Simulation summary

15R-ZnS (R3m) by DFT (PBEsol) => lowest optical-branch frequency at the BZ center (negative for an imaginary mode) 48.22 cm^-1, Tr(κL)/3 at 300 K 35.14 W/m·K, κph(300 K) perpendicular to the c axis 35.88 W/m·K, average lattice thermal conductivity of the isotopically pure crystal at 300 K 39.84 W/m·K [observed: ZnS (cubic, F-43m): thermal conductivity 27 W/(m K) (300 K); ZnS (wurtzite, P63mc): thermal conductivity 27 W/(m K) (in the basal plane)]
YIn4GaN6 (C2/m), on the lattice of ScIn4GaN6 by RS-DDH => calculated smallest direct gap 1.294 eV
SnNbS3Se (P3m1) by r²SCAN+rVV10 => volume 22.0 Å³ per atom
TiOs2Si (Fm-3m) by r2SCAN meta-GGA => formation enthalpy -0.71 eV/atom
SrLaGe4 (I-4m2) by r2SCAN meta-GGA => c-axis resistivity–mean free path product 26.16 10⁻¹⁶ Ω m²
MoIr2Zn (P4/mmm) by HSE06 hybrid DFT => B0 267 GPa
ScIrGa2 (Cmcm), at 4.5 GPa by DFT (PBEsol) => electronic density of states near the Fermi level (within about 0.2 eV) 0.585 states/eV per atom
ordered PbS0.25Te0.75 (C2/m), +1.5% uniaxial deformation along [010], cell otherwise fixed by r2SCAN meta-GGA => average distance from each atom to its closest neighbor 3.131 Å, minimum distance from Pb to its nearest neighbors 3.044 Å, distance from lead to the furthest atom in its first coordination sphere 3.277 Å
Ti6PdAu (Pm-3) by r2SCAN meta-GGA => volume 16.3 Å³ per atom
CoAu2AgIn (P3m1) by r2SCAN meta-GGA => formation enthalpy 0.08 eV/atom
GeSe2O6 (P21/c) by DFT-LDA => calculated E_gap 3.93 eV [observed: band gap 5.27 eV (powder, optical diffuse reflectance)]
CaInFeF6 (P312) by DFT (PBEsol) => B0 29 GPa
Cd2Hg3ZnS6 (Cm) by DFT (PBEsol) (remark: doubtful: the gap is so narrow that the bands may be inverted) => direction-averaged hole mass mh (harmonic mean) 0.128 m₀
iron digermanide (FeGe2) (I4/mcm), under 6 GPa pressure by LAK => magnetic moment per atom 0.55 μB/atom
VCrNi8 (P4/m), ε_biax = +2.4% in the (001) plane, all other strains zero by r2SCAN meta-GGA => calculated E_gap 0.00 eV
HgZn2S2Te (Imm2) by PET-MAD-S 1.6 (machine-learned potential) => B0 59 GPa
LiCd2GaTe4 (I-42m) by DFT (PBEsol) => volume 31.7 Å³ per atom
NiAgAl (Cmcm), using the NiCuAl cell parameters by PET-OMat-S (machine-learned potential) (remark: doubtful: it relaxed to a cell whose proportions differ from the given one's by over 8%; without LO-TO splitting) => top zone-centre optical mode 402 cm^-1
ordered HfS1.5Te0.5 (Pm) by HSEsol => calculated smallest direct gap 0.651 eV
CsAlSe3 (Cc) by B3LYP (remark: without LO-TO splitting) => top zone-centre optical mode 391 cm^-1
ordered Al0.4In0.2Ga0.4As (Cm) by DFT (PBEsol) => calculated smallest direct gap 0.673 eV
PdGeF6 (R-3m) by DFT (PBEsol) (remark: doubtful) => density 3.594 g/cm^3, unit-cell parameter a 8.871 Å, cell parameter along the c axis 5.960 Å, average distance from the Ge site to its 12 nearest neighbors 2.860 Å
GaSb3Se3Te3 (Pm) by r²SCAN+rVV10 => average distance from the Ga site to its 6 nearest neighbors 2.843 Å
Zr2N2O (I4/mmm), +0.8% biaxial strain in the (001) plane by r2SCAN meta-GGA => E(ε) − E(0) 1.339 meV per atom, average in-plane stress (tensile positive) 1.651 GPa
BaSrCu3O5 (Amm2) by r2SCAN meta-GGA => mean interatomic distance between barium and its 8 nearest neighbouring atoms 2.725 Å
Cr2AlB2 MAB phase by SevenNet-l3i5 (machine-learned potential) => volume 9.5 Å³ per atom
HfVS2Te2 (P-6m2) by SCAN => electronic density of states near the Fermi level (within about 0.2 eV) 0.375 states/eV per atom, spin polarisation in the vicinity of the Fermi level -7.16 %, largest single-site spin moment (m_max) 1.365 μB
AgGaSn2 (P4/mmm) by r2SCAN meta-GGA => density 7.720 g/cm^3, average distance from each atom to its closest neighbor 3.094 Å, unit-cell parameter a 3.275 Å, cell parameter along the c axis 8.325 Å, average distance from the Ga site to its 12 nearest neighbors 3.193 Å
B2 iron monosilicide, +2% isotropic strain within the (110) plane by DFT (PBEsol) => volume 10.4 Å³ per atom
GaAlPSb (I212121) by MACE-MPA-0 (machine-learned potential) => formation enthalpy -0.29 eV/atom
V3PtN (Pm-3m) by BEEF-vdW => formation enthalpy -0.74 eV/atom
B11 TiAu, under uniaxial strain of +1.6% in the [001] direction by DFT-LDA => electronic density of states near the Fermi level (within about 0.2 eV) 0.538 states/eV per atom, mean Fermi velocity ⟨vF⟩ 4.232 10⁵ m/s